We ran GGA-PBEsol on spinel MgSc2Se4 [Fd-3m] and found that its energy of formation is -1.57 eV per atom. When monoclinic ordered Hf0.5Ti0.5O2 [C2/m] is calculated with GGA-PBE (remark: doubtful: it includes the strain energy of another functional's geometry), the energy of formation is -3.30 eV per atom. In experiments on HfTiO4 (orthorhombic alpha-PbO2 type, disordered, Pbcn), the formation enthalpy is -2034 kJ/mol (powder, 298 K, oxide-melt solution calorimetry with tabulated oxide enthalpies). We ran PET-MAD-S 1.6 (machine-learned potential) on monoclinic NaAgLi2H8N4 [C2] and found that its energy of formation is -0.34 eV per atom. We ran GGA-PBE on cubic CrIrCoPb [F-43m] and found that its energy of formation is 0.37 eV per atom. We ran r²SCAN+rVV10 on a sheet of SnPtSe4 [P2/m] (1 layer) and found that its energy of formation is -0.38 eV per atom. When wurtzite InN [P63mc] is calculated with revPBE+D3(BJ) (remark: doubtful: it includes the strain energy of another functional's geometry), the energy of formation is 0.04 eV per atom. In experiments on it, the formation enthalpy is -4.1 kcal/mol (298.15 K). When orthorhombic ordered Cd0.5Zn0.5O [Cmmm] is calculated with GGA-PBEsol, the energy of formation is -1.22 eV per atom. When NbGa3 [I4/mmm] is calculated with PET-OMAD-S (machine-learned potential), the energy of formation is -0.36 eV per atom. When rhombohedral ordered Zn0.5Cd0.5Ge0.5Si0.5O3 [R3] is calculated with DFT-LDA, the energy of formation is -2.11 eV per atom. When monoclinic ScGaAl2SiO8 [Cm] is calculated with GGA-PBEsol (remark: doubtful: it includes the strain energy of another functional's geometry), the energy of formation is -2.74 eV per atom. When trigonal ordered PtTe1.75S0.25 [P3m1] is calculated with rVV10, the energy of formation is -0.34 eV per atom. When wurtzite CdS [P63mc] is calculated with GGA-PBEsol, the energy of formation is -0.64 eV per atom. In the lab, CdS (P63mc) shows a formation enthalpy of -159.1 kJ/mol, or -0.8245 eV/atom (298 K). When monoclinic GeSi5 [C2/m] is calculated with SCAN (remark: doubtful: it includes the strain energy of another functional's geometry), the energy of formation is 0.01 eV per atom. When cubic Si4Ge3C [P-43m] is calculated with PET-OMat-S (machine-learned potential), the energy of formation is 0.20 eV per atom. When monoclinic Y3Ga2InN6 [Cm] is calculated with GGA-PBE, the energy of formation is -0.80 eV per atom. We ran DFT-LDA on monoclinic HfSeTe [P2/m] (remark: doubtful: it includes the strain energy of another functional's geometry) and found that its energy of formation is -1.05 eV per atom. We ran DFT-LDA on monoclinic MoTe2 (remark: doubtful: it includes the strain energy of another functional's geometry) and found that its energy of formation is -0.27 eV per atom. Measurements on it find a formation enthalpy of -84 kJ/mol (powder, 298.15 K, quoted from O'Hare and Hope). When Ge7C [P-43m] is calculated with GGA-PBE, the energy of formation is 0.30 eV per atom. When a 2D slab of monoclinic TiSnS4 [C2/m] (number of layers: 1) is calculated with PET-MAD-S 1.6 (machine-learned potential) (remark: doubtful: it includes the strain energy of another functional's geometry), the energy of formation is -0.97 eV per atom. We ran GGA-PBEsol on monoclinic YTaO4 [P21] and found that its energy of formation is -3.30 eV per atom. Experiment gives YTaO4 (M' monoclinic, P2/c) a formation enthalpy of -2067 kJ/mol (powder, 298 K, oxide melt solution calorimetry with literature oxide enthalpies). When AgInS2 [Pna21] is calculated with r²SCAN+rVV10, the energy of formation is -0.61 eV per atom. When a 2D slab of hexagonal BP [P63/mmc] (number of layers: 1) is calculated with rev-vdW-DF2, the energy of formation is 0.08 eV per atom. We ran r²SCAN on monoclinic SnGeSi10 [Pm] and found that its energy of formation is 0.05 eV per atom. We ran GGA-PBEsol on orthorhombic Li3BS3 [Pnma] and found that its energy of formation is -1.04 eV per atom.